Ni₃FeB₂ in Fmm2, No. 42 was studied in PBE, where its D(E) averaged from about 0.2 eV below to about 0.2 eV above EF equals 0.806 states/eV per atom, its spin polarisation near the Fermi level equals -28.98 % and its largest local magnetic moment (spin contribution) equals 1.882 μ_B.

Within PBEsol, IrRuO₄ in P4̄2₁m, No. 113 is found to have a D(E) averaged from about 0.4 eV below to about 0.4 eV above EF of 0.487 states/eV per atom.

Within r2SCAN, Ti₃TaSi₄ in Pmmm, No. 47 (pressurized to 1.5 GPa) is found to have a cell volume per atom of 14.6 Å3/atom.

Within PET-MAD-S 1.6+D3(BJ) (machine-learned potential), a sheet of Mo2SeS3 (-0.8% uniaxial strain along a shortest lattice vector) is found to have a strain energy Es of 0.770 meV per atom and a σ2D (uniaxial, tensile positive) of -1.022 N/m.

Within PBE, GaScO₃ in R32, No. 155 (pressurized to 4 GPa) is found to have a computed bandgap energy of 3.81 eV.

tetradymite-type Sb2SeTe2 in R-3m (+1% biaxial strain in the (0001) plane) was studied in PBE+D3(BJ), where its cell volume per atom equals 29.9 Å3/atom. When unstrained Sb2SeTe2 (R-3m) is measured, the volume is 30.32 Å³/atom (302 K, diffraction).

CuIn4 in I4/mmm (+3% uniaxial strain along [100]) was studied in PET-OMAD-S (machine-learned potential), where its cell volume per atom equals 22.1 Å3/atom.

NiSi₃P₄ in I4̄2m, No. 121 (+0.75% equibiaxial strain in (110)) was studied in PBEsol, where its cell volume per atom equals 17.4 Å3/atom. Experimentally, unstrained NiSi3P4 (I-42m) has a volume of 17.22 Å³/atom (diffraction).

LaB₆ in Pm3̄m, No. 221 (under biaxial strain of +3% in the (001) plane, other dimensions fixed) was studied in MS2, where its D(E) averaged from about 0.2 eV below to about 0.2 eV above EF equals 0.134 states/eV per atom.

Within r2SCAN, Pt₃Ta₅Si₈ in Pm, No. 6 (+2.25% equibiaxial strain in (001)) is found to have a length of lattice vector a of 6.748 Å, a lattice constant b of 3.614 Å, a cell length c of 10.14 Å, a mass density of 11.56 g/cm³, a mean nearest-neighbor separation of 2.477 Å and a shortest Si nearest-neighbour distance of 2.336 Å.

Mo₂ZnCdO₈ in P2, No. 3 (+1.6% equibiaxial strain in (100)) was studied in PBEsol, where its length of lattice vector a equals 4.757 Å, its lattice constant b equals 5.934 Å, its cell length c equals 5.018 Å, its mass density equals 5.835 g/cm³, its mean nearest-neighbor separation equals 1.871 Å and its shortest Zn nearest-neighbour distance equals 2.006 Å.

NiCo₄Rh₂ in Imm2, No. 44 (-2.4% equibiaxial strain in (100)) was studied in optB86b-vdW, where its magnetic moment equals 1.06 μB per atom.

Within LAK, BaSi in Cmcm, No. 63 is found to have a D(E) averaged from about 0.2 eV below to about 0.2 eV above EF of 0.211 states/eV per atom and an average Fermi velocity of 3.026 10⁵ m/s.

Within GW (G0W0@PBE), ZnPb₂S₂Se in Cm, No. 8 (remark: doubtful: the cell's symmetry or starting geometry may have kept it from a lower structure) is found to have a computed bandgap energy of 0.78 eV.

γ-MgH2 in Pbcn was studied in r2SCAN, where its computed bandgap energy equals 4.28 eV.

cubic BaCl₂ in Fm3̄m, No. 225 was studied in PBE, where its mass density equals 3.453 g/cm³, its mean nearest-neighbor separation equals 3.192 Å, its length of lattice vector a equals 7.371 Å and its Ba-site bond length averaged over the 8 nearest neighbours equals 3.192 Å. In the lab, it shows a = 7.34 Å (fluorite). In the lab, BaCl2 (Pnma) shows a density of 3.86 g/cm³ (anhydrous).

Within HSE06@PBE, SiGe₂N₄ in P2₁/m, No. 11 (+1% equibiaxial strain in (001)) is found to have a computed bandgap energy of 4.28 eV.

Within PBE, Nb₂LaKSe₆ in P4/mmm, No. 123 is found to have an E_f of -0.98 eV per atom.

Zn₃Cu₃OS₅ in P3m1, No. 156 (pressurized to 1 GPa) was studied in PBE+D3(BJ), where its D(E) averaged from about 0.4 eV below to about 0.4 eV above EF equals 0.229 states/eV per atom.

tetragonal CrB in I4₁/amd, No. 141 was studied in rev-vdW-DF2, where its D(E) averaged from about 0.2 eV below to about 0.2 eV above EF equals 0.522 states/eV per atom.

rock-salt ZrN in Fm-3m (+0.75% uniaxial strain along [001]) was studied in rev-vdW-DF2, where its D(E) averaged from about 0.2 eV below to about 0.2 eV above EF equals 0.337 states/eV per atom, its average Fermi velocity equals 10.11 10⁵ m/s, its strain energy Es equals 1.087 meV per atom and its tension-positive uniaxial stress equals 3.702 GPa.

Within r2SCAN, a 2D sheet of PbSe (uniaxial strain of +1% in the sheet plane, transverse to the shortest primitive vector) is found to have an E_vac − E_VBM of 4.60 eV.

Within LAK, rock-salt InN is found to have a cell volume per atom of 13.0 Å3/atom. Experiment gives InN (P63mc) a volume of 15.39 Å³/atom (diffraction).

Within PBE+D3(BJ), GaB₃N₃Sb in Cm, No. 8 is found to have a cell volume per atom of 12.3 Å3/atom.